{"compound": "La6AgAuO12 (lanthanum silver gold oxide)", "space_group": "#12", "system": "(001) biaxial strain, ε = -1.5%", "method": "MACE-MPA-0 (machine-learned potential)", "volume [Å³/atom]": 16}
{"compound": "Mg2CdZnSe4", "space_group": "I-42m", "method": "revM06", "calculated smallest direct gap [eV]": 4.155}
{"compound": "C2HgN2S2", "space_group": "#64", "method": "evGW0@r2SCAN", "calculated smallest direct gap [eV]": 3.698}
{"compound": "Cd2Ge3 (cadmium germanide)", "space_group": "#12", "method": "DFT (PBEsol)", "density [g/cm³]": 7.258, "mean distance to the nearest neighbour [Å]": 2.730, "lattice constant a [Å]": 5.990, "lattice constant b [Å]": 5.060, "lattice constant c [Å]": 6.688, "β of the conventional cell [°]": 92.20}
{"compound": "ZnSb2O6", "space_group": "#12", "system": "keeping the ZnV2O6 lattice", "method": "r2SCAN meta-GGA", "mean distance to the nearest neighbour [Å]": 1.890, "mean distance from the Sb site to its 4 nearest neighbours [Å]": 1.883}
{"compound": "Y2ZnHfO6 (yttrium zinc hafnium oxide)", "space_group": "#12", "method": "r2SCAN meta-GGA", "calculated smallest direct gap [eV]": 4.619}
{"compound": "C4H7BrINS2", "space_group": "Cc", "method": "DFT (PBEsol)", "volume [Å³/atom]": 14, "experimental value": "volume 14.56 Å³/atom (293 K, diffraction)"}
{"compound": "O1-NiO2", "system": "+1.5% strain applied along the [0001] axis", "method": "HSE06+D3", "mean electron effective mass [m_e]": 0.87}
{"compound": "Ga4B3Sb7", "space_group": "#146", "method": "MACE-MPA-0 (machine-learned potential)", "formation energy [eV/atom]": 0.2}
{"compound": "MoZn5", "space_group": "P-62m", "method": "r2SCAN meta-GGA", "elastic constant C33 [GPa]": 235.0, "elastic constant C44 [GPa]": 70.13, "Poisson's ratio (Hill average)": 0.320, "longitudinal speed of sound in a polycrystal [km/s]": 4.798, "transverse speed of sound in a polycrystal [km/s]": 2.470, "elastic Debye temperature [K]": 340.0}
{"compound": "AgHgAl2O4 (silver mercury aluminum oxide)", "space_group": "#187", "system": "keeping the AgAuAl2O4 lattice", "method": "DFT (PBEsol)", "density of states within about 0.2 eV of the Fermi level [states/eV per atom]": 0.384}
{"compound": "NbAs2 (niobium arsenide)", "space_group": "#12", "system": "(100) biaxial strain, ε = -1%", "method": "SOGGA", "energy relative to the unstrained cell [meV/atom]": 3.252, "mean in-plane stress, positive in tension [GPa]": -2.701}
{"compound": "Sb4MnSe8", "space_group": "#166", "method": "rev-vdW-DF2", "density of states within about 0.4 eV of the Fermi level [states/eV per atom]": 0.401, "spin polarisation near the Fermi level [%]": 12.04, "largest spin moment on one atom [μB]": 3.665}
{"compound": "TiSn3S7Se", "space_group": "#160", "system": "-2% strain applied along the [0001] axis", "method": "PBEsol+DMFT", "largest lasting moment of a d shell in the paramagnet [μB]": 0.000, "largest instantaneous moment of a d shell [μB]": 1.397}
{"compound": "AuGaSTe", "space_group": "#9", "method": "HSE06 hybrid DFT", "density [g/cm³]": 6.579, "mean distance to the nearest neighbour [Å]": 2.384, "lattice constant a [Å]": 9.049, "lattice constant b [Å]": 9.235, "lattice constant c [Å]": 6.720, "β of the conventional cell [°]": 130.0}
{"compound": "CoMo2Ru3", "space_group": "P-6m2", "method": "DFT (PBEsol)", "density of states within about 0.2 eV of the Fermi level [states/eV per atom]": 1.007, "spin polarisation near the Fermi level [%]": -6.32, "largest spin moment on one atom [μB]": 1.328}
{"compound": "Mg2MnIBr5", "space_group": "#8", "system": "↑↓↑↓ spin stacking of (110) planes", "method": "MS0", "net magnetic moment [μB/atom]": 0.0}
{"compound": "Y4Al5Zn", "space_group": "Amm2", "system": "+0.5% uniaxial strain along [100]", "method": "r2SCAN meta-GGA", "longest distance from Al to its first shell of neighbours [Å]": 2.661, "mean transverse strain [%]": -0.161}
{"compound": "Mg-Sc-Pt-Ga compound MgScPt2Ga2", "space_group": "#164", "method": "DFT (PBEsol)", "density of states within about 0.2 eV of the Fermi level [states/eV per atom]": 0.438}
{"compound": "Y2Pt2In", "space_group": "P4/mbm", "system": "+3% biaxial strain in the (001) plane", "method": "SevenNet-l3i5 (machine-learned potential)", "energy relative to the unstrained cell [meV/atom]": 13.30, "mean in-plane stress, positive in tension [GPa]": 3.174}
{"compound": "ZnIn3AsSe4", "space_group": "#1", "system": "P1 ordered phase, 39% dissimilar pairs", "method": "DD-RSH-CAM", "calculated band gap [eV]": 1.6}
{"compound": "Ni-Cu-Zn compound Ni4Cu3Zn", "space_group": "#139", "system": "(100) biaxial strain, ε = -1.6%", "method": "r2SCAN meta-GGA", "calculated band gap [eV]": 0.0}
{"compound": "ZrPd2NiSi4 (zirconium palladium nickel silicide)", "space_group": "#6", "method": "MACE-MPA-0 (machine-learned potential)", "remark": "without LO-TO splitting", "highest zone-center phonon frequency [cm-1]": 369}
{"compound": "CuAs2O6", "space_group": "#2", "method": "WC", "largest spin moment on one atom [μB]": 0.560}
{"compound": "Fe-Co-Pd compound Fe5Co2Pd", "space_group": "#119", "system": "(001) biaxial strain, ε = +1%", "method": "DFT (PBEsol)", "net magnetic moment [μB/atom]": 2.1}
{"compound": "NbSe2Cl2", "system": "atomically thin sheet, uniaxially strained in-plane by +2%, normal to a shortest lattice vector, remaining dimensions unchanged", "method": "HLE17", "ionization energy [eV]": 6.9}
{"compound": "Ga4PAsSb2", "space_group": "#38", "system": "at a pressure of 0.5 GPa", "method": "r2SCAN+rVV10", "onset of strong absorption (10 per μm) [eV]": 1.779, "reflectance at 589 nm [%]": 38.96, "refractive index at 589 nm": 4.139, "extinction coefficient at 589 nm": 0.844, "refractive index at 193 nm": 1.119, "extinction coefficient at 193 nm": 2.552}
{"compound": "Zr-Pd-Al compound ZrPd2Al", "space_group": "#194", "method": "r2SCAN meta-GGA", "volume [Å³/atom]": 17}
{"compound": "D019 MoCo3", "method": "DFT-LDA", "density of states within about 0.2 eV of the Fermi level [states/eV per atom]": 1.057, "largest spin moment on one atom [μB]": 0.001}
{"compound": "TiSb3P", "space_group": "#6", "system": "+1% strain applied along the [010] axis", "method": "DFT (PBEsol)", "density of states within about 0.2 eV of the Fermi level [states/eV per atom]": 0.676, "energy relative to the unstrained cell [meV/atom]": 0.844, "uniaxial stress, positive in tension [GPa]": 0.992}
{"compound": "post-perovskite MgGeO3", "space_group": "Cmcm", "method": "HSE06 hybrid DFT", "calculated band gap [eV]": 4.7, "experimental value": "MgGeO3 (Pbca): optical gap 5.68 eV (polycrystal, 295 K, diffuse reflectance)"}
{"compound": "Rb3CoH6 (rubidium cobalt hydride)", "space_group": "#225", "method": "HSE06 hybrid DFT", "mean electron effective mass [m_e]": 0.70}